Calculated properties

According to r2SCAN meta-GGA, NaFe2BiO6 (R3, No. 146) has a magnetic moment of 0.80 μB/atom.

According to v2-sregTM, OsHCl6 (C2/m, No. 12) (at 2 GPa) has a magnetic moment of 0.00 μB/atom.

At the r2SCAN meta-GGA level, KMnS2 (I-4m2) (remark: not the ground state) shows a magnetic moment of 1.00 μB/atom.

At the HISS level, Mg2Sc2MoWO8 (C2/m, No. 12) (at 15 GPa) (remark: not the ground state) shows a magnetic moment of 0.00 μB/atom.

At the HSE06 hybrid DFT level, SrIr2O6 (P-31m, No. 162) (+3.6% shear strain between [11-20] and [1-100]) shows a magnetic moment of 0.00 μB/atom.

According to PBE0, YCrF6 (R-3, No. 148) (-4.5% biaxial strain in the (0001) plane, other dimensions held) has a magnetic moment of 0.38 μB/atom.

At the PBEsol+U level, Cd2Gd2NiPtGe4 (C222, No. 21) shows a magnetic moment of 1.42 μB/atom.

According to v2-sregTM, La2Rh4CoNiB2 (I4/mmm, No. 139) has a magnetic moment of 0.06 μB/atom.

According to DFT (PBEsol), BaSrCoNiO6 (F-43m, No. 216) has a magnetic moment of 0.36 μB/atom.

At the r2SCAN meta-GGA level, PbRuTeO6 (P312) shows a magnetic moment of 0.22 μB/atom.

According to PBEsol+SOC, DyCoSi3 (I4mm, No. 107) has a magnetic moment of 0.90 μB/atom.

According to PBEsol+SOC, Co3CuAl2 (P4mm, No. 99) (-3% biaxial strain in the (001) plane) has a magnetic moment of 0.39 μB/atom.

According to PBEsol+SOC, ZrCoCuZn (F-43m, No. 216) has a magnetic moment of 0.11 μB/atom.

According to r2SCAN+D3(BJ)-ATM, FrOsF6 (R-3m, No. 166) (+2% biaxial strain in the (10-10) plane) has a magnetic moment of 0.38 μB/atom.

At the BEEF-vdW level, Pt4Pd6LiNi (I4/mmm, No. 139) shows a magnetic moment of 0.27 μB/atom.

According to DFT (PBEsol), Mo2Co5Pt (Amm2, No. 38) has a magnetic moment of 0.16 μB/atom.

According to DFT-LDA, VZrS3Se (Cm, No. 8) has a magnetic moment of 0.16 μB/atom.

At the r2SCAN meta-GGA level, magnesiocoulsonite (MgV2O4) (-0.8% uniaxial strain along [001]) (remark: not the ground state) shows a magnetic moment of 0.57 μB/atom.

According to SCAN+rVV10, Mn4Al3Si (P4/mmm, No. 123) (+2.25% biaxial strain in the (001) plane, other dimensions held) has a magnetic moment of 1.13 μB/atom.

At the LAK level, Heusler Co2MnGa (Fm-3m) (+1.5% uniaxial strain along [111]) shows a magnetic moment of 1.35 μB/atom. Experiment gives unstrained Co2MnGa (L21 full Heusler (Cu2MnAl type), Fm-3m) a saturation moment per atom of 1.012 μB (magnetometry).

According to r2SCAN+D3(BJ)+SOC, WVS2Se2 (P-6m2, No. 187) has a magnetic moment of 0.16 μB/atom.

At the r2SCAN+rVV10 level, CaRuO4 (I41/a, No. 88) (+0.5% biaxial strain in the (001) plane) shows a magnetic moment of 0.00 μB/atom.

According to MS-PBEl, Mn2CoSn (F-43m, No. 216) (+2% biaxial strain in the (111) plane) (remark: doubtful: the run may have ended in a false, metastable or unconverged electronic or spin state) has a magnetic moment of 2.23 μB/atom. As measured, unstrained Mn2CoSn (F-43m) has a saturation moment per atom of 0.745 μB (polycrystal, 5 K, SQUID).

According to r2SCAN+rVV10, C38-type manganese aluminum germanide (at 5 GPa) has a magnetic moment of 0.76 μB/atom. Measurements on MnAlGe (Cu2Sb type, P4/nmm) at ambient pressure find a saturation moment per atom of 0.567 μB (spontaneous moment).

At the r2SCAN meta-GGA level, CrFeIr2 (I-4m2, No. 119) shows a magnetic moment of 1.21 μB/atom.

At the r2SCAN+D3(BJ) level, YTiCu (P4/nmm, No. 129) (on the lattice of YScCu) shows a magnetic moment of 0.13 μB/atom.

According to HSE06 hybrid DFT, Ta4Nb4CoRu (Cmmm) has a magnetic moment of 0.12 μB/atom.

At the rVV10 level, Ni8SnGe (C2/m) (on the lattice of Pd8SnGe) shows a magnetic moment of 0.15 μB/atom.

At the PBEsol+U level, ferrous pyrophosphate (Fe2P2O7) (C2/m, No. 12) shows a magnetic moment of 0.73 μB/atom.

According to DFT (PBEsol), LiSmS2 (R-3m, No. 166) (+3.38% shear strain between [0001] and [11-20]) has a magnetic moment of 1.25 μB/atom.

According to TASK, monoclinic nickel tungstate (+1% biaxial strain in the (001) plane) (remark: not the ground state) has a magnetic moment of 0.33 μB/atom.

According to DFT (PBEsol), lithium chromium oxide (LiCrO2) (P2/c, No. 13) has a magnetic moment of 0.00 μB/atom.